Computed values

## AgAuTe4 (P2/c)
vdW-DF-cx results
second-order elastic constant C$_{33}$: 102 GPa
second-order elastic constant C$_{44}$: 18.5 GPa
second-order elastic constant C$_{66}$: 38.6 GPa

## RbTi$_{2}$(PO$_{4}$)$_{3}$ (R-3c, rhombohedral)
B3LYP results
second-order elastic constant C$_{33}$: 238 GPa
second-order elastic constant C$_{44}$: 83.8 GPa
second-order elastic constant C$_{66}$: 54.5 GPa

## gadolinium orthoferrite (Pnma, orthorhombic)
HSE results
second-order elastic constant C$_{33}$: 310 GPa
second-order elastic constant C$_{44}$: 93.9 GPa
second-order elastic constant C$_{66}$: 118 GPa

## face-centered cubic iridium
SCAN results
second-order elastic constant C$_{33}$: 702 GPa
second-order elastic constant C$_{44}$: 298 GPa
second-order elastic constant C$_{66}$: 298 GPa
observed: C44 = 256 GPa (single crystal, 300 K)

## Ni3Sn4 (C2/m)
r²SCAN results
second-order elastic constant C$_{33}$: 186 GPa
second-order elastic constant C$_{44}$: 68.3 GPa
second-order elastic constant C$_{66}$: 50.6 GPa

## zinc-blende InAs (F-43m)
DFT-LDA results
second-order elastic constant C$_{33}$: 84.3 GPa
second-order elastic constant C$_{44}$: 37.9 GPa
second-order elastic constant C$_{66}$: 37.9 GPa
observed: C44 = 39.6 GPa

## rock-salt strontium selenide (Fm-3m, cubic)
revTPSS results
second-order elastic constant C$_{33}$: 101 GPa
second-order elastic constant C$_{44}$: 21.4 GPa
second-order elastic constant C$_{66}$: 21.4 GPa

## B1 lanthanum monosulfide
r2SCAN+D3 results
second-order elastic constant C$_{33}$: 212 GPa
second-order elastic constant C$_{44}$: 23.5 GPa
second-order elastic constant C$_{66}$: 23.5 GPa